DFT results

* (11-20) As2 Be1 Ge1 surface in R3m, 7.7 Å thin film: PBE surface energy σ 0.70 J m⁻²
* Mg1 O2 Zn1 in Cm: PBE calculated direct gap Eg,dir 1.975 eV; vs observed: Mg1 O2 Zn1 (alloy, P63mc): band gap 4.5 eV (film)